- orthorhombic In6PAs3Sb2 (space group Pmm2, orthorhombic): PET-MAD-S 1.6+D3(BJ) (machine-learned potential) (remark: without LO-TO splitting) top zone-centre optical mode 297 1/cm
- trigonal LaSbIn2O6 (space group P-3m1, trigonal): MACE-MPA-0+D3(BJ) (machine-learned potential) (remark: without LO-TO splitting) top zone-centre optical mode 588 1/cm
- RuNiSi2 (space group P21): SevenNet-l3i5 (machine-learned potential) (remark: without LO-TO splitting) top zone-centre optical mode 395 1/cm
- tetragonal AuBr (space group P42/ncm, tetragonal), +2.4% biaxial strain in the (001) plane, other dimensions held: PBE+D3(BJ) (remark: without LO-TO splitting) top zone-centre optical mode 238 1/cm
- purple plague (AuAl2) (space group Fm-3m, cubic), +1.6% uniaxial strain along [001]: PBE (remark: without LO-TO splitting) top zone-centre optical mode 255 1/cm
- CuAu-ordered Ga2SbAs (space group P-4m2, tetragonal), +2.25% biaxial strain in the (100) plane, other dimensions held: r2SCAN (remark: without LO-TO splitting) top zone-centre optical mode 232 1/cm
- trigonal InGaAs2N4 (space group P3m1, trigonal): PET-OMAD-S (machine-learned potential) (remark: without LO-TO splitting) top zone-centre optical mode 578 1/cm
- tetragonal AlNbO4 (space group P-4m2, tetragonal): PET-OMat-S (machine-learned potential) (remark: without LO-TO splitting) top zone-centre optical mode 707 1/cm
- trigonal PtS2 (space group P-3m1, trigonal), -0.8% uniaxial strain along [1-100]: LDA (remark: without LO-TO splitting) top zone-centre optical mode 354 1/cm; vs observed: PtS2 (P-3m1): highest zone-centre phonon = 343 cm⁻¹ (film, Raman)
- orthorhombic GeSiO4 (space group Cmmm, orthorhombic), on the lattice of TiSiO4: PBE (remark: without LO-TO splitting) top zone-centre optical mode 787 1/cm
- orthorhombic Ca2RhO4 (space group Cmce, orthorhombic): MACE-MPA-0 (machine-learned potential) (remark: without LO-TO splitting) top zone-centre optical mode 602 1/cm
- Ca3BAsO3 (space group P63/mmc): MACE-MPA-0 (machine-learned potential) (remark: without LO-TO splitting) top zone-centre optical mode 1246 1/cm
- orthorhombic GeZr2SiO8 (space group Cmm2, orthorhombic), on the lattice of HfZr2SiO8: PBE (remark: without LO-TO splitting) top zone-centre optical mode 735 1/cm
- wurtzite AlP (space group P63mc, hexagonal), +2% biaxial strain in the (0001) plane, other dimensions held: GFN1-xTB (tight binding) (remark: without LO-TO splitting) top zone-centre optical mode 344 1/cm
- Pt2GeSi (space group P4/mmm): PBE (remark: without LO-TO splitting) top zone-centre optical mode 167 1/cm
- trigonal Pt2Pd3Ge2Si3 (space group P3m1, trigonal): SevenNet-0 (machine-learned potential) (remark: doubtful: it relaxed to a cell whose proportions differ from the given one's by over 8%; without LO-TO splitting) top zone-centre optical mode 296 1/cm
- monoclinic SnSi2O6 (space group C2/c, monoclinic), +0.5% biaxial strain in the (100) plane: PBEsol (remark: without LO-TO splitting) top zone-centre optical mode 1086 1/cm
- trigonal Mo2Se3Te (space group P3m1, trigonal), -1.5% uniaxial strain along [11-20]: optB88-vdW (remark: without LO-TO splitting) top zone-centre optical mode 328 1/cm
- rhombohedral TaNb2C3 (space group R32, rhombohedral), +1.5% uniaxial strain along [0001]: PBEsol (remark: without LO-TO splitting) top zone-centre optical mode 511 1/cm
- zinc-blende SiGe: GFN1-xTB (tight binding) (remark: without LO-TO splitting) top zone-centre optical mode 332 1/cm; vs observed: Si0.5Ge0.5 (diamond-type random alloy, Fd-3m): highest zone-centre phonon = 490 cm⁻¹ (film, 300 K, Raman scattering)
- cubic Sc3TlN (space group Pm-3m, cubic): MACE-MPA-0 (machine-learned potential) (remark: without LO-TO splitting) top zone-centre optical mode 370 1/cm
- 8H-SiC (space group P63mc): PBEsol (remark: without LO-TO splitting) top zone-centre optical mode 943 1/cm; vs observed: SiC (3C (zinc blende), F-43m): highest zone-centre phonon = 797.5 cm⁻¹ (292 K, FTIR reflectance)
- rhombohedral CdBe4S3Se2 (space group R3m, rhombohedral): PBEsol (remark: without LO-TO splitting) top zone-centre optical mode 638 1/cm
- FeMnB2 (space group Amm2): SevenNet-0 (machine-learned potential) (remark: without LO-TO splitting) top zone-centre optical mode 644 1/cm
- tetragonal LiLaP2O7 (space group I-4m2, tetragonal): MACE-MPA-0 (machine-learned potential) (remark: without LO-TO splitting) top zone-centre optical mode 1205 1/cm
- cubic Na3CuCl4 (space group P-43m, cubic): MACE-MPA-0 (machine-learned potential) (remark: without LO-TO splitting) top zone-centre optical mode 194 1/cm
- hcp Cu, at 3 GPa: PET-OMAD-S (machine-learned potential) (remark: without LO-TO splitting) top zone-centre optical mode 267 1/cm
- rhombohedral GaInPSb (space group R3m, rhombohedral), +1.6% uniaxial strain along [0001], other dimensions held: PBEsol (remark: without LO-TO splitting) top zone-centre optical mode 320 1/cm
- SrMnBi2 (space group P4/nmm): MACE-MPA-0 (machine-learned potential) (remark: without LO-TO splitting) top zone-centre optical mode 152 1/cm
- monoclinic Pt2Co2GeSi3 (space group Pm, monoclinic): PET-OMat-S (machine-learned potential) (remark: without LO-TO splitting) top zone-centre optical mode 397 1/cm
- hexagonal Lu2GaScSe6 (space group P-6m2, hexagonal): LDA (remark: without LO-TO splitting) top zone-centre optical mode 324 1/cm
- cubic Na2PtH6 (space group Fm-3m, cubic): PBEsol (remark: without LO-TO splitting) top zone-centre optical mode 2115 1/cm